Calculated properties

Q: What does DFT (PBEsol) give for trigonal N₇V₃W₄ [P3m1, No. 156] (+1.6% uniaxial deformation along [0001], cell otherwise fixed)?
A: The density of electronic states g(E) within roughly 0.4 eV on either side of the Fermi level is 0.429 states/eV per atom, the strain energy is 6.089 meV/atom and the longitudinal stress in uniaxial tension (+) or compression (−) is 12.90 GPa.

Q: What does DFT (PBEsol) give for simple cubic Bi?
A: The K0 is 53 GPa.
As measured, Bi (I, R-3m) has a bulk modulus of 31.5 GPa.

Q: What does PBE+D3(BJ) give for zinc-blende BP [F4̄3m, No. 216] (under uniaxial strain of -1% in the [111] direction) (remark: without LO-TO splitting)?
A: The maximum zone-center phonon frequency (no LO-TO splitting) is 836 1/cm.
Experimentally, unstrained BP (zinc blende, F-43m) has a highest zone-centre phonon of 794 cm⁻¹ (300 K, Raman scattering).

Q: What does SevenNet-l3i5 (machine-learned potential) give for orthorhombic ordered NiGe₀.₅Si₀.₅ [Pmc2₁, No. 26] ((001) in-plane biaxial strain of -3%)?
A: The volume per atom is 12.6 Å³/atom.

Task: estimate the DFT (PBEsol) result for orthorhombic NbPdSi₂ [Pmma, No. 51].
Answer: formation energy from the elements -0.52 eV per atom

Q: What does RPBE give for B₂SiV₅ T2 phase?
A: The density of electronic states g(E) within roughly 0.4 eV on either side of the Fermi level is 0.446 states/eV per atom.

Task: estimate the r2SCAN meta-GGA result for ScPb2TaSe6 [Fm-3m].
Answer: computed bandgap energy 0.00 eV

Task: estimate the HSE06 hybrid DFT result for Ba2ZrTiO6 [Fm-3m] (at 10 GPa).
Answer: computed min. direct gap 3.881 eV

Q: What does DFT (PBEsol) give for monoclinic ordered PtGe₀.₂₅Si₀.₇₅ [Pm, No. 6]?
A: The volume per atom is 15.2 Å³/atom.

Task: estimate the PW91 result for tetragonal ordered Hf₀.₅Zr₀.₂₅Ti₀.₂₅O₂ [P4̄2m, No. 111] ((001) in-plane biaxial strain of +1.2%) (remark: doubtful).
Answer: direction-averaged hole mass mh (harmonic mean) 2.381 m_0

Task: estimate the DFT (PBE) result for GaSb3N4 [P-43m].
Answer: density of electronic states g(E) within roughly 0.2 eV on either side of the Fermi level 0.454 states/eV per atom

Task: estimate the r2SCAN meta-GGA result for rhombohedral S [R3̄m, No. 166].
Answer: density of electronic states g(E) within roughly 0.2 eV on either side of the Fermi level 0.415 states/eV per atom and mean magnitude of the group velocity on the Fermi surface 15.60 10⁵ m/s

Task: estimate the DFT (PBEsol) result for tetragonal Co₂Fe₅NiPt₂ [P4/mmm, No. 123] (under uniaxial strain of -1% in the [110] direction).
Answer: density of electronic states g(E) within roughly 0.2 eV on either side of the Fermi level 0.806 states/eV per atom, spin polarization near EF -53.75 %, largest on-site spin moment 2.735 Bohr magnetons, strain energy 0.752 meV/atom and longitudinal stress in uniaxial tension (+) or compression (−) -1.870 GPa

Q: What does SevenNet-0 (machine-learned potential) give for ZnCr2Se4 [Fd-3m] (-2.4% uniaxial strain along [111])?
A: The strain energy is 2.629 meV/atom and the longitudinal stress in uniaxial tension (+) or compression (−) is -1.619 GPa.

Task: estimate the HSE06 hybrid DFT result for tetragonal ordered In₀.₅Sc₀.₅N [P4̄m2, No. 115].
Answer: computed bandgap energy 2.38 eV

Task: estimate the DFT-LDA result for tetragonal Bi₂GeS₂Te₂ [I4̄m2, No. 119].
Answer: volume per atom 28.6 Å³/atom